Simulation summary

We ran HSE06 on SnO2 (tin dioxide) (I-42d) and found that its calculated E_gap is 4.12 eV. In experiments on SnO2 (P42/mnm), the band gap is 3.7 eV (n-type). When Ir3Ni2 (C2/m) is calculated with HSE06, the calculated E_gap is 0.00 eV. When LaAgSb2 (P4/nmm) is calculated with r²SCAN+SOC, the calculated E_gap is 0.00 eV. Experiment gives it a band gap of 0 eV (a metal, no gap). We ran DD-PBE0 on β-BaHfP2O8 and found that its calculated E_gap is 8.06 eV.